Computed values

La3YLu2O9 (P3m1, no. 156), +1.5% uniaxial strain along [0001] by MS-PBEl → calculated VBM–CBM gap 4.05 eV
Y3Pd2Cd (P4/mmm) by HSE06 → calculated VBM–CBM gap 0.00 eV
PbGeTeO6 (P-6c2, no. 188), on the lattice of BaGeTeO6 by r²SCAN → average nearest-neighbor distance 2.005 angstrom, average distance from the Pb site to its 6 nearest neighbors 2.667 angstrom
Sc3YSe3S3 (R3, no. 146) by r²SCAN → directional harmonic mean hole mass ⟨1/mh*⟩⁻¹ 0.554 m_0
Mn2Pd4InPb (R-3m) by MACE-MPA-0 (machine-learned potential) → cell volume per atom 17.0 A^3/atom
Hf3ZrBi2As2 (P3m1, no. 156) by PET-OMAD-S (machine-learned potential) → elastic modulus C44 98.10 GPa, Poisson's ratio (Hill) 0.284, longitudinal wave velocity of the polycrystalline aggregate 4.012 km s⁻¹, speed of sound (shear waves, polycrystal) 2.203 km s⁻¹, ΘD (elastic) 260.8 K
MgCo2AsP (I4mm, no. 107) by PBEsol+DMFT → largest lasting magnetic moment of any d shell in the paramagnetic regime 0.218 μ_B, largest instantaneous d-shell moment m_inst 1.354 μ_B, mass enhancement m*/m 1.379
In2AlTeSe2 (Cm, no. 8), -1% biaxial strain in the (001) plane by HSE06+D3 → cell volume per atom 30.1 A^3/atom
Ru2Ga2Ge (P-3m1) by GGA-PBEsol → calculated VBM–CBM gap 0.00 eV
Cd2Hg2STe3 (P3m1, no. 156), -0.5% biaxial strain in the (0001) plane by PBE0-1/3+SOC → cell volume per atom 32.1 A^3/atom
Pd6CoAl2 (Fmmm, no. 69), -1% biaxial strain in the (001) plane by PET-OMat-S (machine-learned potential) → cell volume per atom 14.4 A^3/atom
RbMgCrCl6 (P312, no. 149), on the lattice of RbMgCrBr6 by r²SCAN → largest local magnetic moment (spin contribution) 2.985 μ_B
CuCAsS (R3m, no. 160) by MS2 → cell volume per atom 20.5 A^3/atom
Ag2ZnBr2I2 (P1) by HSE06 → ΔEf -0.71 eV atom⁻¹
Rb2Al2Se3S (P1, no. 1), at 1 GPa by AK13 → calculated VBM–CBM gap 4.89 eV
LiCuBi2O2S2 (P-4m2) by r2SCAN+rVV10 → calculated VBM–CBM gap 1.00 eV
In5Al3P4Sb4 (R3m, no. 160), +1.6% biaxial strain in the (0001) plane, other dimensions held by HSEsol → calculated VBM–CBM gap 0.18 eV
Mo3Pt4Co (Cmm2, no. 35) by HSE06 → lowest optical-branch frequency at the BZ center (negative for an imaginary mode) 82.16 1/cm
BaCaRuAlO6 (F-43m, no. 216) by r²SCAN (remark: not the ground state) → largest local magnetic moment (spin contribution) 1.695 μ_B
C10H8As3O6Ta (C2, no. 5) by r²SCAN (remark: doubtful: it includes the strain energy of another functional's geometry) → ΔEf -0.26 eV atom⁻¹
Y2CuZn4Ga3 (P-4m2, no. 115) by PET-OMat-S (machine-learned potential) → lowest optical-branch frequency at the BZ center (negative for an imaginary mode) 47.79 1/cm
LaB2C (R-3m) by LDA → bulk modulus B0 155 GPa
Ca2HfFeO6 (Fm-3m, no. 225), on the lattice of Ba2HfFeO6 by rMS-RPBEl → magnetic moment per atom 0.20 μB/atom
ZrC12 (Fm-3m, no. 225) by RPA@r2SCAN → ΔEf 2.29 eV atom⁻¹
LaAuGa6 (P4/mmm, no. 123), -3% biaxial strain in the (001) plane by r²SCAN → unit-cell edge length a 4.380 angstrom, c-axis length 7.957 angstrom, density 8.203 g/cm³, average nearest-neighbor distance 2.634 angstrom, minimum first-shell coordination distance d_min of La 3.327 angstrom, longest La–X distance (X = first-shell neighbor) 3.367 angstrom
LuVNO (P4/mmm) by r²SCAN (remark: doubtful) → directional harmonic mean hole mass ⟨1/mh*⟩⁻¹ 0.677 m_0
CaHgGe (Pnma, no. 62) by LDA → calculated VBM–CBM gap 0.00 eV
K3BrI2 (Imm2, no. 44) by GGA-PBEsol → ΔEf -1.58 eV atom⁻¹
CaCoNiGe2 (I-4m2, no. 119) by r²SCAN → DOS near EF (about ±0.2 eV) 0.442 states/eV per atom, spin polarisation in the vicinity of the Fermi level 16.35 %, Hill shear modulus 56.96 GPa, Hill-averaged Young's modulus 142.6 GPa, elastic modulus C11 184.9 GPa, elastic modulus C12 35.34 GPa
Fe2Pd7 (P-31m) by EAM (force field) (remark: without LO-TO splitting) → highest optical phonon frequency at Γ 217 1/cm
PbGe2Br6 (C2/m, no. 12) by r²SCAN → first-shell ⟨d⟩ at the Br site 2.549 angstrom
C14H8N2Se3 (Pca2_1, no. 29) by rVV10 → cell volume per atom 12.0 A^3/atom; vs observed: volume = 12.67 Å³/atom (296 K, diffraction)